Simulation summary

Q: What does HSE give for marcasite-type RuN$_{2}$?
A: The calculated bandgap energy is 0.0 eV.

Q: What does PET-MAD-S 1.6 (machine-learned potential) give for Pd$_{7}$Tl (Fm$\bar{3}$m, No. 225)?
A: The frequency of the lowest Γ-point optical mode (negative values denote imaginary frequencies) is 75.94 cm^-1.

Q: What does PET-OMat-S (machine-learned potential) give for CaMgSb (I4/mmm, No. 139)?
A: The frequency of the lowest Γ-point optical mode (negative values denote imaginary frequencies) is 74.00 cm^-1.

Q: What does LDA give for MgCd$_{3}$Zn$_{2}$S$_{6}$ (P3m1, No. 156)?
A: The calculated bandgap energy is 1.2 eV.

Task: estimate the HSE12s+SOC result for NbS$_{2}$H (R3m, No. 160).
Answer: calculated smallest valence-to-conduction band gap at the same k-point 2.762 eV

Q: What does WC give for HfTi$_{2}$C (Cmmm, No. 65) (remark: doubtful: it includes the strain energy of another functional's geometry)?
A: The E$_{form}$ is -0.5 eV/atom.

Q: What does HSE give for Mg$_{2}$PtPd$_{3}$ (Cmmm, No. 65)?
A: The volume per atom is 15 Å³/atom.

Q: What does r²SCAN give for ScCr4C4 (I4/m)?
A: The E$_{form}$ is -0.2 eV/atom.

Q: What does LDA give for TaWTiS$_{6}$ (Cm, No. 8)?
A: The calculated bandgap energy is 0.0 eV.

Q: What does PET-OMat-S (machine-learned potential) give for TaRh (P4/mmm, No. 123)?
A: The shear modulus (VRH average) is 67.20 GPa, the Hill Young's modulus E$_{H}$ is 183.4 GPa, the C11 is 340.7 GPa, the C12 is 141.7 GPa, the C13 is 185.4 GPa and the C33 is 332.3 GPa.

Q: What does PET-MAD-S 1.6 (machine-learned potential) give for GaBPAs (Pmm2, No. 25) (remark: without LO-TO splitting)?
A: The maximum zone-center phonon frequency (no LO-TO splitting) is 648 cm^-1.

Q: What does r²SCAN give for Li$_{2}$PbNb$_{2}$O$_{7}$ (I4/mmm, No. 139)?
A: The E$_{form}$ is -2.6 eV/atom.

Q: What does GGA-PBEsol give for ZnSe (R3m) (+1.5% biaxial strain in the (0001) plane)?
A: The volume per atom is 23 Å³/atom.
As measured, unstrained ZnSe (F-43m) has a volume of 22.55 Å³/atom (diffraction).

Task: estimate the PBE0 result for EuHCl (P4/nmm, No. 129) (-1% uniaxial strain along [110]).
Answer: calculated bandgap energy 2.7 eV

Q: What does DD-r²SCANH give for C$_{4}$H$_{6}$N$_{4}$O$_{3}$S$_{2}$ (P$\bar{1}$, No. 2) (-1.5% biaxial strain in the (100) plane, other dimensions held)?
A: The calculated bandgap energy is 6.0 eV.

Task: estimate the MACE-MPA-0 (machine-learned potential) result for Fe$_{4}$Sb$_{5}$O$_{13}$ (P$\bar{1}$, No. 2) (remark: not the ground state).
Answer: bulk modulus 34 GPa

Task: estimate the SCAN+rVV10 result for RuRhCo2Al4 (I4/mmm).
Answer: calculated bandgap energy 0.0 eV

Task: estimate the GGA-PBEsol result for NpAu$_{2}$Ge$_{2}$ (I4/mmm, No. 139) (remark: not the ground state).
Answer: lattice parameter a 4.252 Å, c 10.68 Å, crystal density 13.35 g/cc, average nearest-neighbor distance 2.639 Å, shortest center-to-vertex distance in the Au coordination polyhedron 2.587 Å and d$_{max}$ from Au to its first coordination shell 2.587 Å

Task: estimate the r²SCAN result for LaCo$_{2}$SiN (Cmcm, No. 63).
Answer: E$_{form}$ -0.7 eV/atom

Q: What does r²SCAN give for Co2Cu2Ni (P-1) (P-1 order with 61% unlike pairs)?
A: The net magnetic moment μ is 0.9 μB per atom.

Q: What does LDA give for Ta$_{2}$Zn (Fmmm, No. 69) (+1% uniaxial strain along [010])?
A: The average DOS within approximately ±0.2 eV of the Fermi level is 0.813 states/eV per atom and the average electron speed at the Fermi level is 4.448 10⁵ m/s.

Q: What does r²SCAN give for ScCuO$_{3}$ (Pbcm, No. 57)?
A: The E$_{form}$ is -2.2 eV/atom.

Q: What does RPA@PBEsol give for Fe$_{3}$Pd (P2/m, No. 10) (remark: doubtful: it includes the strain energy of another functional's geometry)?
A: The E$_{form}$ is -0.1 eV/atom.

Q: What does GGA-PBEsol give for Ca$_{2}$CoNi$_{3}$ (C2/m, No. 12)?
A: The lattice parameter a is 8.564 Å, the b-axis lattice constant is 5.035 Å, the c is 4.943 Å, the crystal density is 5.948 g/cc, the average nearest-neighbor distance is 2.616 Å and the β (conventional cell) is 124.4 degrees.

Q: What does PET-OMAD-S (machine-learned potential) give for Sc$_{2}$AlN$_{3}$ (Cmc2$_{1}$, No. 36)?
A: The bulk modulus is 164 GPa.

Q: What does HSE give for Co$_{3}$Cu (Pmmn, No. 59)?
A: The average DOS within approximately ±0.2 eV of the Fermi level is 0.223 states/eV per atom, the spin polarization around the Fermi energy is -0.09 % and the maximum spin magnetic moment on a single atom is 2.143 μ_B.

Q: What does r²SCAN give for Cs2Cu2ZrTe4 (C2)?
A: The E$_{form}$ is -0.8 eV/atom.

Q: What does HSEsol give for HfPtS$_{4}$ (P2/m, No. 10)?
A: The calculated bandgap energy is 1.4 eV.

Task: estimate the r²SCAN+D3(BJ) result for COS (R3m, No. 160).
Answer: volume per atom 21 Å³/atom

Task: estimate the rev-vdW-DF2 result for ordered Ge₀.₅Sn₀.₅Te₀.₂₅S₀.₂₅Se₀.₅ (Cm).
Answer: E$_{form}$ -0.3 eV/atom

Task: estimate the TASK result for Ga$_{2}$SeTe$_{2}$ (Imm2, No. 44) (+2.25% uniaxial strain along [100]) (remark: doubtful).
Answer: m$_{e}$* 0.30 m_0

Task: estimate the MACE-MPA-0 (machine-learned potential) result for NaVCoP$_{2}$ (I$\bar{4}$m2, No. 119).
Answer: frequency of the lowest Γ-point optical mode (negative values denote imaginary frequencies) 124.4 cm^-1